Calculated properties

crystal & space group & system & method & remark & volume per atom [A^3/atom] & experiment \\
\hline
HgBeZnTe$_{3}$ & P3m1 & - & r²SCAN & - & 28.7 & - \\
CrFe$_{2}$Ni & P4/mmm & external pressure of 2.5 GPa & r²SCAN & doubtful & 11.5 & - \\
AgGeSiAs$_{2}$P & P1 & - & SG4 & - & 21.6 & - \\
Mg2SiO4 & Fd-3m & +1.5% uniaxial strain along [111] & PET-MAD-S 1.6 (machine-learned potential) & - & 9.4 & unstrained Mg2SiO4 (Fd-3m): volume = 9.36 Å³/atom (diffraction) \\
TiIrRhCd & F$\bar{4}$3m & - & HSE12 & - & 15.2 & - \\
beta-V$_{2}$O$_{5}$ & P2$_{1}$/m & ε$_{biax}$ = +2.4% in the (001) plane & r2SCAN+D3(BJ) & - & 11.5 & unstrained V2O5 (Pmmn): volume = 12.80 Å³/atom (292 K, diffraction) \\
ordered Mg$_{0.25}$Zn$_{0.75}$Se & P$\bar{4}$3m & - & PBEsol & - & 23.2 & - \\
Pt$_{2}$Cu$_{3}$Al$_{3}$ & P$\bar{6}$2m & - & SevenNet-l3i5 (machine-learned potential) & - & 14.4 & - \\
ScAlO$_{3}$ & R3c & - & PET-OMAD-S (machine-learned potential) & - & 9.7 & ScAlO3 (Pnma): volume = 9.30 Å³/atom (diffraction) \\
AgAlGeO4 & I-4 & - & PBEsol & - & 14.2 & - \\
zinc-blende BP & - & -2.4% uniaxial deformation along [001] & GFN1-xTB (tight binding) & - & 11.8 & unstrained BP (F-43m): volume = 11.68 Å³/atom (diffraction) \\
MgPb3SnS5 & R3m & - & HSE06 & - & 24.3 & - \\
In3Al3Sb2As4 & P3m1 & at 1 GPa & PBEsol & - & 27.1 & - \\
Mg$_{4}$Pt$_{3}$AuAl$_{2}$ & C2 & - & PET-OMat-S (machine-learned potential) & - & 18.1 & - \\
GaAl$_{3}$AsBi$_{3}$ & P3m1 & - & r2SCAN+SOC & - & 29.9 & - \\
Mn$_{2}$FePb & P4/mmm & - & BEEF-vdW & - & 15.7 & - \\
Li$_{2}$PbGeS$_{3}$Se & Cm & ε$_{biax}$ = -2% in the (010) plane & PBEsol & - & 20.5 & - \\
Sr$_{2}$PbO$_{4}$ & P2$_{1}$/m & - & PBEsol & - & 18.5 & Sr2PbO4 (Pbam): volume = 15.47 Å³/atom (diffraction) \\
Rb$_{2}$TiCl$_{4}$Br$_{2}$ & I4/mmm & - & PET-MAD-S 1.6+D3(BJ) (machine-learned potential) & - & 28.4 & - \\
TaNO & C2/m & ε$_{biax}$ = -2.4% in the (001) plane & AM05 & - & 13.0 & unstrained TaNO (C2/m): volume = 13.51 Å³/atom (diffraction) \\
Ba3FeBi2O9 & P-3m1 & at 1.5 GPa & HSE06 & - & 14.6 & - \\
baddeleyite-type TiO2 & P21/c & - & r²SCAN & - & 9.7 & volume = 8.68 Å³/atom (diffraction) \\
Cs2CaCd2S4 & C2/m & - & MACE-MPA-0 (machine-learned potential) & - & 30.3 & - \\
RuRhPtAl$_{3}$ & Amm2 & - & HSE12 & - & 13.3 & - \\
MnAl$_{2}$ & P6/mmm & - & PET-OMat-S (machine-learned potential) & not the ground state & 14.0 & - \\
CuAlI4 & I-4 & - & LDA & - & 33.3 & - \\
CsYTeSe & R3m & - & r²SCAN & - & 36.1 & - \\
NaCuGaBO$_{4}$ & I$\bar{4}$ & - & PBEsol & - & 10.0 & - \\
TiVN & P3m1 & - & WC & - & 11.1 & - \\
LaIr2 & Fd-3m & - & SevenNet-0 (machine-learned potential) & - & 19.4 & volume = 18.92 Å³/atom (diffraction) \\
ordered Ge$_{0.3}$Si$_{0.7}$ & R3m & ε$_{biax}$ = +0.75% in the (0001) plane & Tersoff (force field) & - & 21.0 & - \\
SrPbO$_{3}$ & I4/mcm & - & AM05 & - & 15.0 & SrPbO3 (Pnma): volume = 14.54 Å³/atom (diffraction) \\